First-principles data

With LDA, we obtain for CoPtBr₆ (space group C2/m) (antiferromagnetic order between adjacent (001) planes) a net spin moment of 0.00 μB/atom. Calculations on CrFeIr2 (space group Pmmm) (+3% biaxial strain in the (001) plane, other dimensions held) with LDA yield a net spin moment of 0.50 μB/atom. With PBEsol, we obtain for InAl₄N₂As₃ (space group R3m) a formation energy from the elements of -0.28 eV/atom. With HSE06+D3(BJ), we obtain for vanadium diselenide (space group P6₃mc) (remark: doubtful: it includes the strain energy of another functional's geometry) a formation energy from the elements of -0.84 eV/atom. With HSE06+BSE, we obtain for PF₄ (space group P1) an exciton binding energy (lowest direct state) of 2.897 eV, a first bright exciton energy E_X of 4.821 eV and a n at 589 nm including e–h interaction of 1.486. With r2SCAN, we obtain for weberite-type La₃NbO₇ (space group Pnma) ((100)-plane biaxial strain: -2.4%) a longest O–neighbour distance in the first coordination sphere of 2.437 Å and a perpendicular strain ε_⊥ along the (100) normal of 1.958 %. With r2SCAN, we obtain for CoPt₃Al₂ (space group P4mm) (remark: doubtful) a spin polarisation in the vicinity of the Fermi level of -28.58 % and a largest local spin magnetic moment μ_spin of 1.371 μB. With SevenNet-0 (machine-learned potential), we obtain for RbUF6 (space group R-3) an elastic stiffness coefficient c44 of 3.66 GPa, a Poisson's ratio (Hill) of 0.291, a polycrystalline longitudinal elastic wave velocity v_l of 2.087 km/s, an isotropic aggregate V_S of 1.132 km/s and a θ_D from elastic constants of 140.3 K. Calculations on Sc₆PBi₅ (space group C2/m) with PET-MAD-S 1.6 (machine-learned potential) yield an incompressibility of 65 GPa. With HSEsol, we obtain for Fe₂TeS₆ (space group P4₂/mnm) a calculated electronic band gap of 0.00 eV. Calculations on Ba₂CaSe₃ (space group P-3m1) (cell parameters taken from Ba₂CaS₃) with r2SCAN yield an incompressibility of 66 GPa. Calculations on CaZn₂Sn₂ (space group I4/mmm) with PBEsol yield a mean atomic volume of 23.2 Å³/atom. With r2SCAN+D3(BJ), we obtain for C₁₀H₄Cl₂N₄S₄ (space group P2₁/c) a mean atomic volume of 13.9 Å³/atom. Experiment gives it a volume of 14.43 Å³/atom (293 K, diffraction). With PET-OMat-S (machine-learned potential), we obtain for PtCu (space group C2) ((100)-plane biaxial strain: -3.6%) a strain energy E_s of 42.63 meV atom⁻¹ and an average of the two in-plane principal stresses (tension taken as positive) of -14.93 GPa. Calculations on Rh₅Al₃ (space group Cmmm) ((001)-plane biaxial strain: +0.5%) with AM05 yield a density of states within about 0.2 eV of the Fermi energy of 0.676 states/eV per atom. Calculations on VNbCN (space group C2/m) with HSE06 yield a calculated electronic band gap of 0.00 eV. Calculations on Mn₃Ge (space group Pm-3m) with PBEsol yield a mean atomic volume of 11.6 Å³/atom. With r2SCAN, we obtain for BaCrS₂ (space group P4/nmm) ((001)-plane biaxial strain: +1.5%) a net spin moment of 1.00 μB/atom. With HSE06, we obtain for Y₃Rh₂Pt (space group P4/mmm) (cell parameters taken from Sc₃Rh₂Pt) (remark: doubtful) a density of states within about 0.2 eV of the Fermi energy of 0.334 states/eV per atom. Calculations on SiO2 (space group I41/amd) with non-SCC DFTB (tight binding) yield a relative energy E_rel (reference: Pa-3 structure) of -219.4 meV atom⁻¹. Calculations on C₃H₆N₆O₅ (space group P2₁/c) (under 3 GPa pressure) with rVV10 yield a lowest optical-branch frequency at the BZ center (negative for an imaginary mode) of 43.80 1/cm. Calculations on Ti₂ZnO (space group Cmcm) with rev-vdW-DF2 yield a density of states within about 0.2 eV of the Fermi energy of 0.748 states/eV per atom. With EAM (force field), we obtain for Ti₅Co₆Ni (space group Immm) (remark: doubtful: it relaxed to a cell whose proportions differ from the given one's by over 8%) a G_Hill of 41.10 GPa, an E_Hill of 112.5 GPa, a Poisson's ratio (Hill) of 0.368, a polycrystalline longitudinal elastic wave velocity v_l of 5.468 km/s, an isotropic aggregate V_S of 2.496 km/s and a θ_D from elastic constants of 350.3 K. Calculations on VSi₄ (space group Im-3m) with TASK yield a density of states within about 0.2 eV of the Fermi energy of 0.431 states/eV per atom. With GW (G0W0 from PBEsol), we obtain for Cs₂LiNF₆ (space group Fm-3m) (under 3 GPa pressure) a calculated minimum direct band gap of 5.304 eV. With r2SCAN+rVV10, we obtain for Sn3Br4I2 (space group P-3m1) (+2% biaxial strain in the (0001) plane) a perpendicular strain ε_⊥ along the (0001) normal of -2.587 %. With r2SCAN, we obtain for K₂HfHF₅ (space group Amm2) an onset energy of strong light absorption (abs. coeff. 10/μm) of 5.882 eV, an optical reflectance for 589 nm light of 5.526 %, an index of refraction at 589 nm of 1.615, an imaginary refractive index (589 nm) of 0.000, an index of refraction at 193 nm of 1.726 and an imaginary refractive index (193 nm) of 0.816. With SevenNet-0 (machine-learned potential), we obtain for ZrRuFePb (space group F-43m) an incompressibility of 157 GPa. With r2SCAN, we obtain for rock-salt indium monotelluride (uniaxially strained by +2.4% along [111]) a density of states within about 0.2 eV of the Fermi energy of 0.484 states/eV per atom, an average band velocity magnitude at E_F of 9.353 10⁵ m/s, a strain energy E_s of 2.306 meV atom⁻¹ and a σ (uniaxial, tension positive) of 1.042 GPa. Calculations on HfWNbC3 (space group P3m1) with PBEsol+DMFT yield a largest long-lived d-shell local moment in the paramagnetic state of 0.045 μB, a maximum instantaneous local moment of a d shell of 1.649 μB and an effective mass enhancement of 1.023. Calculations on Ba₂Cd₄InSi₃ (space group P-4m2) with mBEEF yield a mean atomic volume of 25.4 Å³/atom. Calculations on InSnCrCl₆ (space group P3) with HSE06 yield a largest local spin magnetic moment μ_spin of 2.880 μB.